DFT results

According to r2SCAN meta-GGA, Zr5Ge3 (P63/mcm) (at 6 GPa) has a cell volume per atom of 19 Å3/atom.

At the DFT (PBEsol) level, rhombohedral Ca2BiI (No. 166) shows a cell volume per atom of 34 Å3/atom.

At the MACE-MPA-0 (machine-learned potential) level, orthorhombic MgTiPt4Ga2 (No. 38) shows a cell volume per atom of 16 Å3/atom.

According to DFT (PBEsol), Sr3RuO6 (C2/m) (-1% uniaxial strain along [100]) has a cell volume per atom of 14 Å3/atom.

In the lab, C3H12GaN (R3m) shows a volume of 9.78 Å³/atom (150 K, diffraction). According to SCAN+rVV10, rhombohedral C3H12GaN (No. 160) has a cell volume per atom of 9 Å3/atom.

At the r2SCAN meta-GGA level, orthorhombic Nb2Sn3Pb (No. 43) shows a cell volume per atom of 23 Å3/atom.

At the r2SCAN meta-GGA level, Li8AgAuBr6 (Immm) shows a cell volume per atom of 20 Å3/atom.

According to rev-vdW-DF2, GeBiSbTe4 (Cm) has a cell volume per atom of 32 Å3/atom.

At the AM05 level, tetragonal calcium peroxide (No. 139) shows a cell volume per atom of 12 Å3/atom.

When unstrained Nb2O5 (C2/m) is measured, the volume is 14.64 Å³/atom (diffraction). At the PET-MAD-S 1.6 (machine-learned potential) level, R-niobium pentoxide (-0.75% biaxial strain in the (100) plane) shows a cell volume per atom of 14 Å3/atom.

In the lab, CO2 (Pa-3) shows a volume of 14.82 Å³/atom (150 K, diffraction). At the HSE06+D3 level, carbon dioxide phase III (remark: doubtful: two programs disagree under rVV10) shows a cell volume per atom of 15 Å3/atom.

At the HSE06+D3 level, Ga2SeS (P2/m) shows a cell volume per atom of 24 Å3/atom.

At the DFT (PBEsol) level, orthorhombic Nb7C2N5 (No. 71) (Immm order with 43% unlike pairs) shows a cell volume per atom of 11 Å3/atom.

At the r²SCAN+D3(BJ) level, rhombohedral In6MoO12 (No. 148) shows a cell volume per atom of 12 Å3/atom.

At the DFT (PBEsol) level, tetragonal Fe5Pb (No. 123) (spins alternating (110) planes) shows a cell volume per atom of 13 Å3/atom.

According to mBEEF, monoclinic Co3CuAl4 (No. 10) (+2.4% uniaxial strain along [001]) has a cell volume per atom of 12 Å3/atom.

At the HSE12s level, Ti4C3O (Cmmm) shows a cell volume per atom of 10 Å3/atom.

According to PET-MAD-S 1.6 (machine-learned potential), monoclinic Pb3Te2Br2 (No. 12) (+1.5% biaxial strain in the (001) plane) has a cell volume per atom of 40 Å3/atom.

At the HSE06+D3 level, Se2S (P21) (at 8 GPa) shows a cell volume per atom of 21 Å3/atom.

According to HSE06+D3, face-centered cubic argon has a cell volume per atom of 43 Å3/atom.

At the DFT (PBEsol) level, orthorhombic Fe2TlTe3 (No. 63) shows a cell volume per atom of 25 Å3/atom.

According to r2SCAN meta-GGA, tetragonal Zr8C4O (No. 115) has a cell volume per atom of 16 Å3/atom.

According to OFR2, cubic TiOsFeAl (No. 216) (+1.2% biaxial strain in the (001) plane) has a cell volume per atom of 13 Å3/atom.

According to r2SCAN meta-GGA, tetragonal BaPt2P (No. 141) has a cell volume per atom of 26 Å3/atom.